DFT results

r²SCAN predicts that Mg3GaAlO6 (R3m) (+1.5% axial strain in the [0001] direction) has a calculated band gap of 3.8 eV. LDA predicts that zinc-blende Si0.5Ge0.5 (F-43m) (+1% axial strain in the [111] direction) (remark: doubtful: the k-points may have missed a band edge, or a crossing of bands) has a mean electron mass of 0.28 m_e. r²SCAN predicts that Pb2AlBiO6 (Fm-3m) has a density of 9.685 g/cm³, a mean distance to the nearest neighbour of 2.114 Å, a lattice constant a of 7.999 Å and a mean distance from the Pb site to its 12 nearest neighbours of 2.829 Å. PBEsol gives LiTiIr2 (Fm-3m) a volume of 13 Å³/atom. PBE gives Mg3MnAl9Si5 (P-62m) an energy of formation of -0.1 eV/atom. PBE+U predicts that Ba2MnAlO5 (Imma) has a largest spin moment on one atom of 4.030 μB. PBEsol predicts that Pt4Ni4Pd3Si5 (Pm) (under +1.5% shear between [010] and [001]) has a mean distance to the nearest neighbour of 2.337 Å, a shortest distance from Pd to its first shell of neighbours of 2.374 Å and a longest distance from Pd to its first shell of neighbours of 2.982 Å. Experiment gives unstrained LaFeNi4 (alloy, P6/mmm) an ordered moment of 2.11 μB (for Fe, 20 K, neutron powder diffraction). LDA gives LaFeNi4 (P-6m2) (+2.4% biaxial strain in the (11-20) plane, other dimensions held) a density of states within about 0.2 eV of the Fermi level of 1.028 states/eV per atom, a spin polarisation near the Fermi level of -61.59 % and a largest spin moment on one atom of 2.746 μB. PBEsol predicts that ScCu2InO4 (C2/m) (remark: doubtful) has a hole mass (harmonic mean over directions) of 3.308 m_e. PBEsol gives NbTaC2 (P4/mmm) (remark: without LO-TO splitting) a top optical phonon of 618 cm-1. PBE gives ZrVO4 (Pmc2_1) (FM spin arrangement) a net moment of 0.2 μB/atom. EAM (force field) gives Cu3Co2Ni3 (P-4m2) a lowest optical phonon at the zone centre (negative if imaginary) of 142.4 cm⁻¹. HSE06@PBE gives AlNbO4 (P2_1/c) (9 GPa) a calculated band gap of 3.6 eV. rSCAN gives W3ZrSe4Te4 (P3m1) a calculated band gap of 0.0 eV. GFN1-xTB (tight binding) gives In2GaP2As (P3m1) a volume of 25 Å³/atom. PBE predicts that CuIn2Al3O8 (Cm) ((001) plane strained biaxially by +0.8%) has a calculated band gap of 0.0 eV.